Simulation summary

[GGA-PBEsol] tetragonal Y2MnNi4As3 (No. 115), using the Y2MnNi4P3 cell parameters: calculated E_gap = 0.0 eV
[PBEsol+D3(BJ)] InS (Pnnm): calculated E_gap = 1.7 eV [expt.: band gap 2.07 eV (β, orthorhombic, indirect)]
[HSEsol] monoclinic MgZnPbSnTe4 (No. 10): calculated E_gap = 0.0 eV
[r²SCAN] CrAsS4, free-standing 2D crystal: calculated E_gap = 0.0 eV
[M06-SX] trigonal V2Sn3Se10 (No. 164), under 8 GPa pressure: calculated E_gap = 0.0 eV
[optPBE-vdW] CuCl2 (P21/c) (remark: doubtful: the gap is so narrow that the bands may be crossed or inverted): calculated E_gap = 0.1 eV
[HSE] cubic CuRh2S4 (No. 227), using the CuRh2Se4 cell parameters: calculated E_gap = 0.0 eV [expt.: unstrained CuRh2S4 (Fd-3m): band gap 0 eV (a metal, no gap)]
[DFT-LDA] cubic K2CaPbI6 (No. 225), using the K2CaPbBr6 cell parameters: calculated E_gap = 2.8 eV
[HISS] triclinic C8H6N2O2S4 (No. 2), under 1.5 GPa pressure: calculated E_gap = 2.0 eV
[HSE12s] tetragonal ZrVCu2Ga4 (No. 99): calculated E_gap = 0.0 eV
[evGW@r2SCAN] tetragonal CdB2O4 (No. 87), -2.4% strain applied along the [001] axis: calculated E_gap = 5.6 eV
[CAM-B3LYP] monoclinic RbKCuAs (No. 11): calculated E_gap = 4.2 eV
[HSE] orthorhombic Fe3CoNi8 (No. 65): calculated E_gap = 0.0 eV
[r2SCAN+rVV10] hexagonal SiHF3 (No. 173), under 8 GPa pressure: calculated E_gap = 9.3 eV
[GW (G₀W₀@r2SCAN)] orthorhombic BaPtO3 (No. 63): calculated E_gap = 2.1 eV
[HSE] triclinic ordered Ta0.25Nb0.75P2 (No. 1), biaxially strained by +3.6% in the (001) plane: calculated E_gap = 0.0 eV